When Sr2MgWO6 (I4/m) is measured, the optical gap is 3.6 eV (at room temperature, from the onset of optical absorption). We ran HSE06 hybrid DFT on Sr2MgWO6 (P21/c) and found that its computed least direct gap is 4.50 eV, its computed band gap with spin-orbit coupling is 4.47 eV and its computed least direct gap with spin-orbit coupling is 4.47 eV. When SrCaHf2O6 (Pmc21) is calculated with r2SCAN meta-GGA, the electron mass (along a) is 0.66 m_e, the electron mass (along c) is 0.95 m_e and the electron mass (along b) is 1.1 m_e. We ran HSE06 hybrid DFT on Na2InVBr6 (P1) and found that its sizes of the largest moments within atomic spheres (V) is 1.87 μB. We ran r2SCAN meta-GGA on ScIr4Sn6 (I-42m) and found that its computed band gap with spin-orbit coupling is 0.00 eV.